YScO3 (P63/mmc, no. 194); PBEsol; mean electron mass: 0.90 electron masses
K2CaC2O6 (R-3m, no. 166), -3% biaxial strain parallel to (0001); r²SCAN; volume: 13 Å³ per atom [expt.: unstrained K2CaC2O6 (R-3m): volume = 13.83 Å³/atom (diffraction)]